First-principles data

| Crystal | Symmetry | Case | Functional | Remark | Mean atomic volume [Å^3/atom] | observed |
|---|---|---|---|---|---|---|
| NiPd2CuSn4 | C2/m | - | PET-MAD-S 1.6 (machine-learned potential) | - | 18.9 | - |
| Al4CuCo3 | P2/m | - | PET-OMat-S (machine-learned potential) | - | 12.2 | - |
| ordered GeSe0.25S0.75 | Pm | ordered, space group Pm, 50% unlike pairs | rev-vdW-DF2 | - | 24.1 | - |
| Sn4CuPdNi2 | P-3m1 | - | r²SCAN | - | 18.1 | - |
| Fe9Hf2Sc | R-3m | - | r²SCAN | - | 14.0 | - |
| tricopper nitride (Cu3N) | Pm-3m | - | r²SCAN-L | - | 13.9 | volume = 13.87 Å³/atom (diffraction) |
| TaTi2Mo3 | I4/mmm | - | PET-MAD-S 1.6 (machine-learned potential) | - | 16.3 | - |
| Tl8RhU2 | P4/mmm | - | GGA-PBEsol | - | 25.7 | - |
| Ca2Rh | Pnma | - | HISS | - | 25.6 | - |
| monoclinic Pt3Si | - | - | r²SCAN+D3(BJ)-ATM | - | 14.8 | - |
| FeCo5Pd | R3m | -2.4% uniaxial strain along [11-20] | PET-OMat-S (machine-learned potential) | - | 11.6 | - |
| Hg2Cd2S3Se | Pm | -1.5% isotropic strain within the (010) plane | r²SCAN | - | 26.3 | - |
| rubidium tetrachloroaurate(III) (RbAuCl4) | C2/c | - | MACE-MPA-0 (machine-learned potential) | - | 32.5 | volume = 29.33 Å³/atom (diffraction) |
| Cr3Si-type PtMo3 | - | +1% isotropic strain within the (001) plane | MEAM (force field) | - | 14.9 | unstrained PtMo3 (Pm-3n): volume = 15.50 Å³/atom (diffraction) |
| molybdenum oxide dibromide (MoOBr2) | C2/m | +2.4% isotropic strain within the (100) plane | r²SCAN+rVV10 | - | 22.0 | - |
| β-lutetium disilicate | - | - | r²SCAN+rVV10+SOC | - | 12.4 | volume = 12.51 Å³/atom (293 K, diffraction) |
| C6Cl8O4 | P-1 | pressure: 3 GPa | LDA | - | 14.0 | - |
| Sr4Ni3PdIn4 | Pm | +2% biaxial strain in the (010) plane | GGA-PBEsol | - | 23.2 | - |
| CoCr | Pnma | pressure: 5 GPa | SOGGA11 | - | 11.2 | - |
| MoCa2SrN4 | Pmn2_1 | pressure: 8 GPa | GGA-PBEsol | - | 13.9 | - |
| Fe2PtPd4Ni5 | Pm | +2.25% biaxial strain in the (001) plane | MACE-MPA-0 (machine-learned potential) | - | 13.5 | - |
| Fe6W2SiGe3 | I4mm | - | PET-OMAD-S (machine-learned potential) | - | 11.7 | - |
| PbSnBeMgP4 | I-4 | - | r²SCAN | - | 22.9 | - |
| Al3Np | Pm-3m | +4.5% [110] uniaxial strain | SevenNet-0 (machine-learned potential) | not the ground state | 19.4 | - |
| SnBa4Ge3O12 | P1 | -2% isotropic strain within the (001) plane | r²SCAN | - | 17.0 | - |
| Mn7Co | Fm-3m | - | HSE | not the ground state; doubtful | 10.2 | - |
| PbMgLi2S4 | I-4 | - | PET-MAD-S 1.6 (machine-learned potential) | - | 23.0 | - |
| Au2U | P6/mmm | - | r²SCAN | not the ground state; doubtful: it relaxed to a cell whose proportions differ from the given one's by over 8% | 21.1 | volume = 20.31 Å³/atom (diffraction) |
| SbS | P-3m1 | +0.5% isotropic strain within the (0001) plane | LDA | - | 24.0 | - |
| Br3F | Cmc2_1 | - | HSE06+D3 | - | 31.4 | - |
| NiCe | Pm-3m | - | MACE-MPA-0 (machine-learned potential) | - | 19.7 | - |
| ordered TiS0.8Se1.2 | Cm | ordered, space group Cm, 47% unlike pairs | rev-vdW-DF2 | - | 20.4 | - |